First-principles data

compound  symmetry  system  theory  remark  result  observed
Ti3Cu2Al2  I4mm  -3% (001) biaxial strain  DFT-r2SCAN  -  lattice constant a 2.779 Å; lattice constant c 26.12 Å; density 5.343 g/cm³; mean distance to the nearest neighbour 2.616 Å; shortest distance from Ti to its first shell of neighbours 2.701 Å; longest distance from Ti to its first shell of neighbours 2.872 Å  -
AlSb  F-43m  -  DFT-PBEsol  -  lattice constant a 6.168 Å; density 4.210 g/cm³; mean distance to the nearest neighbour 2.671 Å; shortest distance from Sb to its first shell of neighbours 2.671 Å; longest distance from Sb to its first shell of neighbours 2.671 Å  a = 6.136 Å (sphalerite, 298 K), density = 4.22 g/cm³ (zincblende)
Ni2Cu3Al3  P4mm  -  DFT-PBEsol  -  lattice constant a 3.059 Å; lattice constant c 10.47 Å; density 6.594 g/cm³; mean distance to the nearest neighbour 2.464 Å; shortest distance from Al to its first shell of neighbours 2.407 Å; longest distance from Al to its first shell of neighbours 3.059 Å  -
Li2HfMoO6  R3  -  DFT-PBEsol  -  lattice constant a 5.147 Å; lattice constant c 13.77 Å; density 6.062 g/cm³; mean distance to the nearest neighbour 1.941 Å; shortest distance from O to its first shell of neighbours 1.843 Å; longest distance from O to its first shell of neighbours 2.175 Å  -
TiNb2TaC4  P2/m  -  DFT-r2SCAN  -  lattice constant a 5.435 Å; lattice constant b 3.143 Å; lattice constant c 5.445 Å; density 8.754 g/cm³; mean distance to the nearest neighbour 2.210 Å; β of the conventional cell 109.4 °  -
FeF2  P4_2/mnm  -  DFT-PBEsol  -  lattice constant a 4.638 Å; lattice constant c 3.301 Å; density 4.389 g/cm³; mean distance to the nearest neighbour 1.971 Å  a = 4.697, c = 3.309 Å (rutile), density = 4.28 g/cm³ (rutile)
stannite-type Cu2HgSiTe4  -  -1.2% (001) biaxial strain  DFT-PBEsol  -  lattice constant a 6.028 Å; lattice constant c 11.95 Å; density 6.626 g/cm³; mean distance to the nearest neighbour 2.571 Å; shortest distance from Hg to its first shell of neighbours 2.811 Å; longest distance from Hg to its first shell of neighbours 2.811 Å  unstrained Cu2HgSiTe4 (stannite, I-42m): a = 6.092, c = 11.831 Å (300 K), density = 6.551 g/cm³ (300 K, X-ray)
TiV2As  I4/mcm  -  DFT-PBE  -  lattice constant a 9.633 Å; lattice constant c 5.053 Å  -
Bi2CoAlO6  Pmm2  -0.8% (001) biaxial strain  rev-vdW-DF2  not the ground state  lattice constant a 3.652 Å; lattice constant b 7.323 Å; lattice constant c 4.729 Å; density 7.877 g/cm³; mean distance to the nearest neighbour 1.927 Å; shortest distance from Bi to its first shell of neighbours 2.281 Å  -
ZrSiC2  P6_3mc  +0.75% (0001) biaxial strain  DFT-PBE  -  lattice constant a 3.338 Å; lattice constant c 11.26 Å; density 4.380 g/cm³; mean distance to the nearest neighbour 1.987 Å; shortest distance from Si to its first shell of neighbours 1.905 Å; longest distance from Si to its first shell of neighbours 2.008 Å  -
ZrFe6Ge6  P6/mmm  ferromagnetic order  DFT-PBE  -  lattice constant a 5.064 Å; lattice constant c 8.099 Å; density 7.960 g/cm³; mean distance to the nearest neighbour 2.525 Å  ZrFe6Ge6 (P6/mmm): a = 5.053, c = 8.028 Å (300 K, powder neutron diffraction)
ZrCuPb  P63/mmc  -1.2% biaxial strain in the (0001) plane  DFT-PBE  -  lattice constant a 4.535 Å; lattice constant c 6.580 Å; density 10.26 g/cm³; mean distance to the nearest neighbour 2.776 Å; shortest distance from Cu to its first shell of neighbours 2.618 Å; longest distance from Cu to its first shell of neighbours 2.618 Å  -
Cd2ZnTe3  I-4m2  1 GPa  DFT-PBEsol  -  lattice constant a 4.454 Å; lattice constant c 18.97 Å; density 5.938 g/cm³; mean distance to the nearest neighbour 2.708 Å; shortest distance from Te to its first shell of neighbours 2.639 Å; longest distance from Te to its first shell of neighbours 2.782 Å  -
tetragonal PbTiO3  -  -1% (001) biaxial strain  DFT-PBEsol  -  lattice constant a 3.836 Å; density 7.879 g/cm³; mean distance to the nearest neighbour 1.988 Å; shortest distance from Pb to its first shell of neighbours 2.490 Å; longest distance from Pb to its first shell of neighbours 2.774 Å; strain normal to the (001) plane 3.596 %  unstrained PbTiO3 (P4mm): density = 7.9 g/cm³ (single crystal); unstrained PbTiO3 (tetragonal perovskite, P4mm): a = 3.9 Å (ceramic, 300 K, powder XRD)
GeSb2SeTe3  -  2D sheet  DFT-PBE  -  lattice constant a 4.200 Å; mean distance to the nearest neighbour 2.950 Å; height between the outermost atoms 10.88 Å  -
Ta2NbWO8  P2/m  -  DFT-PBE  -  lattice constant a 4.990 Å; lattice constant b 2.850 Å; lattice constant c 9.990 Å; density 8.960 g/cm³; mean distance to the nearest neighbour 2.018 Å; β of the conventional cell 90.21 °  -
Lu4Ag2LiCuS8  Cm  -2.25% (001) biaxial strain  DFT-PBEsol  -  lattice constant a 12.36 Å; lattice constant b 7.538 Å; lattice constant c 9.205 Å; density 6.493 g/cm³; mean distance to the nearest neighbour 2.397 Å; shortest distance from Ag to its first shell of neighbours 2.398 Å  -
TaW2Mo  P2/m  uniaxial [010] strain of -2%  DFT-PBEsol  -  lattice constant a 2.776 Å; lattice constant b 4.397 Å; lattice constant c 5.276 Å; density 16.88 g/cm³; mean distance to the nearest neighbour 2.711 Å; shortest distance from Mo to its first shell of neighbours 2.705 Å  -
AlB3N4  Imm2  1.5 GPa  r2SCAN+D3(BJ)  -  lattice constant a 2.626 Å; lattice constant b 12.87 Å; lattice constant c 4.683 Å; density 2.424 g/cm³; mean distance to the nearest neighbour 1.492 Å; shortest distance from N to its first shell of neighbours 1.360 Å  -
fcc Li  -  +2% (111) biaxial strain  DFT-PBEsol  -  lattice constant a 4.368 Å; density 0.553 g/cm³; mean distance to the nearest neighbour 3.060 Å; shortest distance from Li to its first shell of neighbours 3.060 Å; longest distance from Li to its first shell of neighbours 3.117 Å; strain normal to the (111) plane -0.828 %  unstrained Li (ccp, Fm-3m): density = 0.5445 g/cm³ (78 K); unstrained Li (β, fcc, Fm-3m): a = 4.379 Å
BaSrTi2O6  Imm2  -  DFT-PBE  -  lattice constant a 5.678 Å; lattice constant b 7.918 Å; lattice constant c 5.713 Å; density 5.388 g/cm³; mean distance to the nearest neighbour 2.062 Å  -
RuFe3Si4  R3  -0.5% (0001) biaxial strain  DFT-PBEsol  -  lattice constant a 6.305 Å; lattice constant c 7.811 Å; density 7.056 g/cm³; mean distance to the nearest neighbour 2.277 Å; shortest distance from Si to its first shell of neighbours 2.265 Å; longest distance from Si to its first shell of neighbours 2.862 Å  -
ordered Cd0.5Zn0.5O  P3m1  -  DFT-PBEsol  -  lattice constant a 3.382 Å; lattice constant c 16.89 Å; density 6.245 g/cm³; mean distance to the nearest neighbour 2.033 Å; shortest distance from Zn to its first shell of neighbours 1.939 Å; longest distance from Zn to its first shell of neighbours 2.034 Å  -
MoW2NbC4  Pmm2  at 5 GPa  DFT-r2SCAN  -  lattice constant a 2.924 Å; lattice constant b 5.673 Å; lattice constant c 5.092 Å; density 11.89 g/cm³; mean distance to the nearest neighbour 2.181 Å; mean distance from the Mo site to its 6 nearest neighbours 2.198 Å  -
Mn2Fe2PtNi5  P4mm  -  DFT-PBE  -  lattice constant a 2.655 Å; lattice constant c 17.31 Å; density 9.665 g/cm³; mean distance to the nearest neighbour 2.532 Å; shortest distance from Pt to its first shell of neighbours 2.655 Å; longest distance from Pt to its first shell of neighbours 2.667 Å  -
SnGe4Se2Te3  Cm  -  DFT-PBEsol  -  lattice constant a 7.288 Å; lattice constant b 4.117 Å; lattice constant c 16.96 Å; density 6.253 g/cm³; mean distance to the nearest neighbour 2.757 Å; β of the conventional cell 97.59 °  -
Ca3PbF8  Cmmm  -3% biaxial strain in the (001) plane  DFT-PBE  -  lattice constant a 7.733 Å; lattice constant b 10.99 Å; lattice constant c 4.100 Å; density 4.569 g/cm³; mean distance to the nearest neighbour 2.351 Å; shortest distance from Pb to its first shell of neighbours 2.496 Å  -
In3GaSbAs3  R3m  +0.5% (0001) biaxial strain  DFT-PBE  -  lattice constant a 4.407 Å; lattice constant c 42.76 Å; density 5.270 g/cm³; mean distance to the nearest neighbour 2.637 Å; shortest distance from As to its first shell of neighbours 2.493 Å; longest distance from As to its first shell of neighbours 2.693 Å  -
ordered Hf0.75Zr0.25O2  Pmm2  +2.25% (100) biaxial strain  DFT-PBEsol  -  lattice constant a 3.500 Å; lattice constant b 7.281 Å; lattice constant c 5.258 Å; density 9.352 g/cm³; mean distance to the nearest neighbour 2.050 Å; shortest distance from Zr to its first shell of neighbours 2.048 Å  -
wurtzite BeO  P6_3mc  -0.5% (0001) biaxial strain  DFT-PBEsol  -  lattice constant a 2.683 Å; lattice constant c 4.386 Å; density 3.039 g/cm³; mean distance to the nearest neighbour 1.640 Å; shortest distance from Be to its first shell of neighbours 1.640 Å; longest distance from Be to its first shell of neighbours 1.653 Å  unstrained BeO (P63mc): a = 2.698 Å, density = 3.01 g/cm³ (theoretical density)
ordered Ge0.5Si2.5N4  Pm  uniaxial [010] strain of -3%  DFT-PBE  -  lattice constant a 7.761 Å; lattice constant b 2.866 Å; lattice constant c 7.785 Å; density 3.593 g/cm³; mean distance to the nearest neighbour 1.738 Å; shortest distance from N to its first shell of neighbours 1.720 Å  -
ordered Si1.5Sn0.5C  P3m1  -  DFT-PBE  -  lattice constant a 3.512 Å; lattice constant c 9.012 Å; density 3.916 g/cm³; mean distance to the nearest neighbour 1.995 Å; shortest distance from Sn to its first shell of neighbours 2.204 Å; longest distance from Sn to its first shell of neighbours 2.204 Å  -